DFT results

Formula; Symmetry; Case; Functional; Remark; Result; lab value
iron tantalum sulfide (FeTaS4); P-6m2; +3% biaxial strain in the (0001) plane; WC; -; magnetic moment per atom 0.26 μB/atom; -
SnCdTe2; R-3m; -; MACE-MPA-0 (machine-learned potential); -; lowest Γ-point phonon frequency excluding acoustic modes (imaginary reported as negative) 50.73 cm⁻¹; -
titanium iron oxide (TiFeO3); Cmcm; -; PBE; doubtful: it includes the strain energy of another functional's geometry; ΔE relative to Pnma 36.87 meV per atom; -
sodium manganese antimonide (NaMnSb); P4/nmm; +2% uniaxial strain along [110]; CHGNet 0.3.0 (machine-learned potential); -; average volume per atom 24.4 Å^3/atom; -
YFe3GaBi; P-6m2; -; SevenNet-0 (machine-learned potential); -; average volume per atom 17.8 Å^3/atom; -
rhombohedral Al4C3; -; +0.8% biaxial strain in the (0001) plane; GLLB-SC; -; harmonic average of the effective mass of holes over crystal directions 0.727 m_e; -
fluorite-type AuAl2; -; -1.6% uniaxial strain along [001]; PBE; -; lowest Γ-point phonon frequency excluding acoustic modes (imaginary reported as negative) 218.2 cm⁻¹; -
Zr3Si3N8; R3; -; PBEsol; doubtful; harmonic average of the effective mass of holes over crystal directions 1.502 m_e; -
PbGeBr6; P312; on the lattice of PbSnBr6; r²SCAN+D3(BJ); -; computed E_g 1.41 eV; -
SnBi2P2I2; R3m; -; PBE+D3(BJ); -; electronic density of states near the Fermi level (within about 0.2 eV) 0.576 states/eV per atom; -
antiperovskite Ca3PbO; Pm-3m; at 3 GPa; PBEsol; -; "a-axis length 4.730 Å; crystal density 5.388 g/cm³; ⟨d_NN⟩ 2.561 Å; minimum first-shell coordination distance d_min of O 2.365 Å; largest O–ligand distance in the first coordination shell 2.365 Å; ΔV/V -4.603 %"; Ca3PbO (Pm-3m) at ambient pressure: a = 4.85 Å (single crystal, 295 K, single-crystal X-ray diffraction)
AgFeMnO4; Imma; -; PET-OMat-S (machine-learned potential); "not the ground state; without LO-TO splitting"; ω_max(Γ) 601 cm⁻¹; -